{"formula": "CdZn3S2Se2", "sg": "P3m1", "case": "(11-20) surface, 8.0 Å film", "xc": "GGA-PBE", "calculated band gap [eV]": 1.91}
{"formula": "AgBiS2 (silver bismuth sulfide)", "sg": "#166", "case": "(11-20) face, 8.3 Å thick film", "xc": "PBEsol+D3(BJ)", "calculated band gap [eV]": 1.72, "lab value": "bulk AgBiS2 (phase not stated): band gap = 0.9 eV (reflectivity)"}
{"formula": "In2ScAlN4 (indium scandium aluminum nitride)", "sg": "#8", "xc": "GW (G0W0 from PBE)", "calculated band gap [eV]": 1.84}
{"formula": "HfSiO4", "sg": "#14", "xc": "GGA-PBE", "calculated band gap [eV]": 3.12, "lab value": "HfSiO4 (amorphous): band gap = 6.0 eV"}
{"formula": "WAlN2 (tungsten aluminum nitride)", "sg": "#156", "case": "(11-20) face, 8.9 Å thick film", "xc": "r²SCAN", "calculated band gap [eV]": 0.00}
{"formula": "CoCuAl2 intermetallic", "sg": "#31", "xc": "GGA-PBEsol", "calculated band gap [eV]": 0.00}
{"formula": "ordered In0.25Al0.75N", "sg": "#156", "case": "(11-20) face, 8.0 Å thick film", "xc": "r²SCAN+D4", "calculated band gap [eV]": 1.78}
{"formula": "Hf2Zr2S5Se3", "case": "sheet", "xc": "HSE06", "calculated band gap [eV]": 1.33}
{"formula": "ordered Sn0.25Si0.75", "sg": "#156", "case": "(11-20) face, 12.2 Å slab, dangling bonds saturated with H", "xc": "r²SCAN", "calculated band gap [eV]": 1.06}
{"formula": "AlTaO4 (aluminum tantalum oxide)", "sg": "#109", "case": "(1 1 0) face, 4.6 Å thick film", "xc": "HSE06@PBE", "calculated band gap [eV]": 5.67}
{"formula": "monoclinic ZrO2", "sg": "P21/c", "case": "(001) surface, 10.4 Å film", "xc": "GGA-PBE", "calculated band gap [eV]": 3.64, "lab value": "bulk ZrO2 (P21/c): band gap = 5.5 eV"}
{"formula": "wurtzite SiC", "xc": "r²SCAN+D4", "calculated band gap [eV]": 2.66, "lab value": "band gap = 3.3 eV (2H, indirect)"}
{"formula": "AuCuSn2 intermetallic", "case": "(10-10)-oriented film, ~7 Å thick, outermost Sn replaced by Sb", "xc": "r²SCAN", "calculated band gap [eV]": 0.00}
{"formula": "CsRbAu2Se2", "case": "(010) film, about 11 Å thick (on the ordered crystal's own axes), with K for the outermost Rb", "xc": "HSE06@PBE", "calculated band gap [eV]": 2.39}
{"formula": "γ-FeSi2", "xc": "RPBE", "calculated band gap [eV]": 0.00, "lab value": "FeSi2 (beta (orthorhombic), Cmce): band gap = 0.81 eV (single crystal, 4 K, optical transmission)"}
{"formula": "HfSSe", "sg": "#156", "xc": "r²SCAN+rVV10", "calculated band gap [eV]": 0.85}
{"formula": "Ag", "sg": "#166", "case": "(0001) face, 4.9 Å thick film", "xc": "rev-vdW-DF2", "calculated band gap [eV]": 0.00, "lab value": "bulk Ag (Fm-3m): band gap = 0 eV (a metal, no gap)"}
{"formula": "LiAlH4 (lithium aluminum hydride)", "sg": "#215", "case": "(1 1 0) face, 5.7 Å thick film", "xc": "HSE06", "calculated band gap [eV]": 5.78}
{"formula": "WSiC2", "sg": "Pmn21", "case": "(010) surface, 19.9 Å film", "xc": "GGA-PBE", "calculated band gap [eV]": 0.00}
{"formula": "Mg2CdS3 (magnesium cadmium sulfide)", "sg": "#36", "xc": "r²SCAN+rVV10", "calculated band gap [eV]": 3.20}
{"formula": "Rb4HCl3", "sg": "#123", "case": "(1 1 0) face, 16.1 Å thick film", "xc": "HSE06@PBE", "calculated band gap [eV]": 3.85}
{"formula": "ordered Sn0.5Si0.5O2", "sg": "#65", "case": "(0 1 0) face, 13.0 Å thick film", "xc": "GGA-PBEsol", "calculated band gap [eV]": 1.38}
{"formula": "Ta3CN2", "sg": "#38", "case": "(0 1 0) face, 13.5 Å thick film", "xc": "r²SCAN", "calculated band gap [eV]": 0.00}
{"formula": "In2TeSe", "sg": "R3m", "xc": "PBE+D3", "remark": "doubtful: the gap is so narrow that the bands may be crossed or inverted", "calculated band gap [eV]": 0.12}
{"formula": "ordered CdTe0.75S0.25", "sg": "#215", "xc": "HSE06@PBE", "calculated band gap [eV]": 1.34}
{"formula": "ZrWN2 (zirconium tungsten nitride)", "sg": "#187", "case": "(11-20) face, 5.5 Å thick film", "xc": "r²SCAN", "calculated band gap [eV]": 0.00}
{"formula": "Mg3Sb2", "sg": "Pn-3m", "xc": "GGA-PBEsol", "calculated band gap [eV]": 0.39, "lab value": "Mg3Sb2 (α, P-3m1): band gap = 0.82 eV (298 K)"}
{"formula": "α-CaGe2", "case": "(10-10) face, 6.9 Å thick film", "xc": "GGA-PBEsol", "calculated band gap [eV]": 0.00}
{"formula": "rhombohedral Sb", "sg": "#166", "case": "(0001) face, 7.4 Å thick film", "xc": "LDA (VWN)", "calculated band gap [eV]": 0.00, "lab value": "bulk Sb (amorphous): band gap = 0.1 eV"}
{"formula": "InS (indium sulfide)", "sg": "#187", "xc": "LDA", "calculated band gap [eV]": 0.51, "lab value": "InS (orthorhombic, Pnnm): band gap = 1.9 eV"}
{"formula": "Janus PtSSe", "sg": "P3m1", "case": "sheet, 1 layer", "xc": "vdW-DF-C09", "calculated band gap [eV]": 1.54}
{"formula": "thortveitite-type In2Ge2O7", "xc": "TPSS", "calculated band gap [eV]": 1.91, "lab value": "band gap = 4.43 eV"}